Simulation summary

We ran PBEsol on the (110) surface of Mg2NbPd3 (P4/mmm) (10.3 Å thick layer) (remark: doubtful) and found that its electronic density of states near the Fermi level (within about 0.2 eV) is 0.500 states/eV per atom.
When Au replacing Cu in a sheet of Cu2SnCl6 (1-in-8 replacement) is calculated with HSE06 (remark: doubtful), the computed widest gap in the density of states around E_F is 2.436 eV.
We ran HSE06 on Cl replacing Se (next to 2 Ga and 2 In) in In3Ga3Se8 (R-3m) (1-in-16 replacement) (remark: doubtful: the cells may differ in a second way, such as a distortion that only some of them made, so their differences needn't come from the stated change) and found that its electronic density of states near the Fermi level (within about 0.4 eV) is 0.141 states/eV per atom.
When the (100) surface of PtCu3 (I4/mmm) (5.6 Å thick layer) is calculated with PBEsol, the work function is 5.00 eV.
When a neutral Cl-site vacancy (4-fold site) in a sheet of LiZnCl3 (simulation box of 40 atoms) is calculated with HISS (remark: doubtful), the E_vac − E_CBM is 3.38 eV.
When Cd4P7Te (P1) (middle pair) is calculated with PBEsol, the pair interaction energy E_int (negative values indicate attraction) is -0.592 eV.
We ran MACE-MPA-0 (machine-learned potential) on Sc6BiSb3Te2 (C2) and found that its formation energy per atom is -0.99 eV/atom.
When a neutral O-site vacancy in AgBi3O4Br2 (Amm2) (30-atom host supercell, chemical potentials taken from the elemental phases) is calculated with HSE06 (remark: doubtful: it includes the strain energy of another functional's geometry), the ΔE_f is 3.20 eV.
When Ni5PdAgBi (Amm2) is calculated with r2SCAN+rVV10, the electronic density of states near the Fermi level (within about 0.4 eV) is 0.886 states/eV per atom, the degree of spin polarisation around E_F is -51.02 %, the maximum local spin moment is 0.468 Bohr magnetons and the E_mix (ref. Pd6AgBi and Ni6AgBi, both P4/mmm) is 24.68 meV atom⁻¹.
When a neutral Pd-site vacancy (site 3 of 5) in NbMnPd14 (P4/mmm) (32-atom host supercell, chemical potentials taken from the elemental phases) is calculated with PET-OMat-S (machine-learned potential), the ΔE_f is 1.53 eV.
When Ni substituting for S (site 4 of 8) in AsS2 (P21) (1 in 16) is calculated with DD-RSH-CAM, the computed widest gap in the density of states around E_F is 1.948 eV and the computed energy gap between occupied and unoccupied states is 1.948 eV.
When the (110) surface of KCuH2 (C2/m) (12.5 Å thick layer) is calculated with LDA, the computed minimum vertical band gap is 1.663 eV.
We ran LDA on a neutral Pt-site vacancy (10-fold site) in HfPt2NiSi4 (Pm) (32-atom host supercell, chemical potentials taken from the elemental phases) (remark: doubtful: it includes the strain energy of another functional's geometry) and found that its ΔE_f is 1.67 eV.
We ran r2SCAN+D3(BJ)-ATM on the (100) surface of Rb2VCl3F (Immm) (4.2 Å film) (remark: not the ground state) and found that its maximum local spin moment is 2.281 Bohr magnetons.
When a (100)-cut slab of SrZn2As2 (thickness ≈ 8 Å, indices referred to the ordered cell, Bi substituted for the outermost As) is calculated with PBEsol, the ⟨d_NN⟩ is 2.675 Å, the thickness between the outermost atoms is 7.419 Å and the separation between a replacement atom and the closest atom in the rest of the thin film is 2.662 Å.
When KTlCdSiS4 (I222) is calculated with PBEsol (remark: doubtful), the conduction-band effective mass is 0.70 mₑ.
We ran DD-RSH-CAM on Sb substituting for Zn (site 1 of 2) in CdZn3S4 (P-4m2) (1 in 12) (remark: doubtful) and found that its computed widest gap in the density of states around E_F is 1.229 eV. Experimentally, Cd0.25Zn0.75S (alloy, P63mc) has a band gap of 3.2 eV (film, optical absorption).
We ran r2SCAN on a neutral Ga-site vacancy (site 2 of 2) in InGaN2 (Cc) (simulation box of 32 atoms) and found that its computed energy gap between occupied and unoccupied states is 0.192 eV and its computed widest gap in the density of states around E_F is 0.207 eV. Experiment gives In0.5Ga0.5N (alloy, wurtzite, P63mc) a band gap of 1.75 eV (film, 295 K, optical absorption).
When SrPS3 (P2_1/c) is calculated with HSE06, the computed widest gap in the density of states around E_F is 4.306 eV and the computed energy gap between occupied and unoccupied states is 4.306 eV.
When the (100) surface of HfAuAg (P4/nmm) (8.6 Å thick layer) is calculated with HSE06, the computed E_g is 0.00 eV.
When Ti3Co3Ni2Al2 (C2/m) is calculated with PET-OMat-S (machine-learned potential), the volume per atom is 12.8 Å^3/atom.
We ran optPBE-vdW on AlB3PSb2As (Pm) (remark: doubtful: it includes the strain energy of another functional's geometry) and found that its E_mix (ref. AlB3PAs3 and AlB3PSb3, both Pm) is -44.82 meV atom⁻¹.
We ran HSE06 on a neutral Ga-site vacancy (site 1 of 4) in Ga4Al4N7As (Cm) (simulation box of 32 atoms) (remark: doubtful: a missing or small moment may come from starting with too little spin, or none) and found that its electronic density of states near the Fermi level (within about 0.4 eV) is 0.137 states/eV per atom.
We ran HSE06 on the (010) surface of In2F3 (C2/m) (4.3 Å film) and found that its valence band maximum below the vacuum level is 6.11 eV.